First-principles data

Task: estimate the optB88-vdW result for Mo3Pt5 (space group P4/mmm, #123).
Answer: atomic volume 15.6 Å³ per atom

Task: estimate the DFT (PBEsol) result for CoAl2SO8 (space group Cmmm, #65) (under biaxial strain of -1.6% in the (001) plane) (remark: doubtful: two programs disagree under PBEsol).
Answer: energy relative to the unstrained structure 6.322 meV atom⁻¹

Q: What does PET-OMat-S (machine-learned potential) give for NbNi7 (space group P-6m2)?
A: The elastic tensor component C44 is 62.21 GPa, the Poisson's ratio from the Hill-averaged bulk and shear moduli is 0.334, the polycrystalline longitudinal sound velocity is 5.809 km/s, the isotropic aggregate V_S is 2.901 km/s and the Debye characteristic temperature from elastic data is 428.1 K.

Task: estimate the MACE-MPA-0 (machine-learned potential) result for trisilver arsenate (Ag3AsO4) (space group R3c, #161) (uniaxial strain ∥ [11-20]: +0.5%).
Answer: atomic volume 15.5 Å³ per atom
In the lab, unstrained Ag3AsO4 (P-43n) shows a volume of 14.31 Å³/atom (diffraction).

Task: estimate the MACE-MPA-0 (machine-learned potential) result for CsTlTaCl6 (space group P3m1, #156) (remark: doubtful: it relaxed to a cell whose proportions differ from the given one's by over 8%).
Answer: atomic volume 33.4 Å³ per atom

Q: What does r²SCAN+rVV10 give for CaOF (space group C2/m, #12)?
A: The formation enthalpy is -3.25 eV per atom.

Q: What does DFT (PBEsol) give for FeCuO3 (space group R-3, #148) (remark: without LO-TO splitting)?
A: The ω_max(Γ) is 610 cm⁻¹.

Task: estimate the DFT-LDA result for Mg3Pb3Se2Te4 (space group P3m1, #156) (remark: doubtful: it includes the strain energy of another functional's geometry).
Answer: formation enthalpy -0.56 eV per atom

Q: What does HSE06+D3 give for carbon dioxide (CO2) (space group P4_2/mnm, #136) (pressurized to 1.5 GPa) (remark: doubtful: two programs disagree under rVV10)?
A: The ΔV/V_0 is -12.70 %.

Q: What does r²SCAN+D3(BJ) give for La2GeBr2 (space group R-3m) (on the lattice of La2SnBr2)?
A: The calculated direct band gap is 0.929 eV.

Q: What does GW (G₀W₀@PBE) give for ScGaAl2O6 (space group P-3m1, #164) (uniaxial strain ∥ [0001]: +3%)?
A: The calculated direct band gap is 5.413 eV.

Task: estimate the DFT (PBEsol) result for WNi3 (space group P2_1/m, #11) (in the TaNi3 lattice).
Answer: density of states N(E) averaged over approximately E_F ± 0.4 eV 0.717 states/eV per atom

Q: What does r²SCAN+D3(BJ) give for MoReS4 (space group P-3m1, #164) (pressurized to 1 GPa)?
A: The lattice constant a is 3.176 Å, the c is 23.93 Å, the density is 6.521 g/cm³, the nearest-neighbor distance averaged over all atoms is 2.391 Å, the shortest bond length from Re to its first coordination sphere is 2.375 Å and the longest Re–neighbour distance in the first coordination sphere is 2.394 Å.

Task: estimate the r2SCAN meta-GGA result for NbVBr6 (space group Fm-3m) (at 2 GPa).
Answer: atomic volume 33.0 Å³ per atom

Task: estimate the DFT (PBEsol) result for sodium trichloride (NaCl3) (space group R-3m, #166) (uniaxial strain ∥ [1-100]: +1%) (remark: doubtful).
Answer: hole conductivity effective mass (directional harmonic mean) 2.302 m0

Q: What does MACE-MPA-0 (machine-learned potential) give for Y2CuAgSe4 (space group Pm, #6)?
A: The atomic volume is 25.2 Å³ per atom.